Computed values

optPBE-vdW predicts that BeHg2Se3 (Cmc21) has a mean atomic volume of 25.7 Å3/atom.
PBEsol+D3(BJ) gives rhombohedral NaKF₂ (R3̄m) a mean atomic volume of 14.8 Å3/atom.
DFT (LDA) predicts that YCoZnAl2 (I4mm) has a mean atomic volume of 16.4 Å3/atom.
DFT-r2SCAN predicts that MgMnPt2 (Pmmm) (+1.5% uniaxial strain along [110]) has a mean atomic volume of 15.2 Å3/atom.
DFT-r2SCAN gives Cu4Si (I4/m) a mean atomic volume of 11.6 Å3/atom.
r2SCAN+rVV10 gives tetragonal LiAuMoSe₄ (I4̄) a mean atomic volume of 26.1 Å3/atom.
PET-OMAD-S (machine-learned potential) predicts that Ag3AsSe4 (P-43m) has a mean atomic volume of 25.2 Å3/atom.
DFT-PBEsol gives orthorhombic SrMg₂PtPb (Fmm2) a mean atomic volume of 24.8 Å3/atom.
DFT-HSE06 predicts that tetragonal MgBe₂HgTe₄ (P4̄2m) has a mean atomic volume of 27.9 Å3/atom.
DFT-PBEsol predicts that Al5P3As2 (Imm2) (at 1 GPa) has a mean atomic volume of 21.1 Å3/atom.
DFT (LDA) predicts that monoclinic In₂SbGaAlAs₅ (Cm) has a mean atomic volume of 25.9 Å3/atom.
DFT-PBEsol gives rhombohedral KRb₂YI₆ (R3̄) a mean atomic volume of 47.3 Å3/atom.
DFT-r2SCAN gives HgIn2SeTe3 (P1) a mean atomic volume of 34.6 Å3/atom.
DFT-HSE06 gives Ni3Pb (I4/mmm) a mean atomic volume of 13.2 Å3/atom.
HISS predicts that tetragonal In₂SbSe (P4/mmm) has a mean atomic volume of 26.0 Å3/atom.
PET-OMat-S (machine-learned potential) gives monoclinic SrTiF₅ (C2/c) (P = 1.5 GPa) a mean atomic volume of 16.6 Å3/atom.
DFT-PBEsol gives tetragonal LaNiAl₃ (I4̄m2) a mean atomic volume of 19.0 Å3/atom.
r2SCAN+rVV10 predicts that tetragonal FePtCoNi₅ (P4/mmm) has a mean atomic volume of 11.3 Å3/atom.
DFT-PBEsol gives monoclinic IrSiS (P2₁/c) a mean atomic volume of 15.6 Å3/atom.
PET-OMAD-S (machine-learned potential) gives Cu2HgZrSe2Te2 (Fmm2) a mean atomic volume of 26.4 Å3/atom.
DFT-r2SCAN predicts that GaSnSb (P-3m1) has a mean atomic volume of 31.3 Å3/atom.
HSE06+D3(BJ) gives 3R-NbSe2 (R3m) a mean atomic volume of 20.2 Å3/atom. Experimentally, it has a volume of 21.62 Å³/atom (diffraction).
DFT (LDA) predicts that Na2Li2SnO4 (C2/m) (+3% uniaxial strain along [100]) has a mean atomic volume of 11.8 Å3/atom.
HSEsol gives cubic ScRhNiHg (F4̄3m) a mean atomic volume of 15.3 Å3/atom.
DFT-r2SCAN gives orthorhombic Cd₃Se₂Te (C222) a mean atomic volume of 30.9 Å3/atom.
rVV10 predicts that GeS (P3m1) has a mean atomic volume of 24.1 Å3/atom. Experiment gives GeS (Pnma) a volume of 20.54 Å³/atom (diffraction).
r2SCAN+rVV10 predicts that cubic IrSb₂ (Fm3̄m) has a mean atomic volume of 22.2 Å3/atom.
DFT-HSE06 predicts that monoclinic K₃RbGe₂As₄ (Cm) has a mean atomic volume of 32.0 Å3/atom.
DFT-PBEsol gives NbNi2 (Cmcm) (-0.8% biaxial strain in the (001) plane) a mean atomic volume of 12.7 Å3/atom.
DFT-HSE06 predicts that ilmenite-type LN has a mean atomic volume of 11.1 Å3/atom. In the lab, it shows a volume of 11.26 Å³/atom (diffraction).
PET-OMAD-S (machine-learned potential) predicts that orthorhombic PbCd₂Se₃ (Imm2) has a mean atomic volume of 31.3 Å3/atom.
DFT (LDA) gives cubic Si₇Ge (P4̄3m) a mean atomic volume of 20.0 Å3/atom.